[rev-vdW-DF2] Hf₄ZrSe₈Te₂ (space group P3m1): volume per atom = 25.9 Å^3/atom
[r2SCAN] YSc₂Pd₃ (space group P4/mmm): volume per atom = 19.0 Å^3/atom
[LDA] CO2 (space group P42/mnm), at 1.5 GPa: volume per atom = 11.2 Å^3/atom [experiment: CO2 (Pa-3) at ambient pressure: volume 14.82 Å³/atom (150 K, diffraction)]
[r2SCAN] hexagonal SrNiO3 (space group P63/mmc): volume per atom = 11.9 Å^3/atom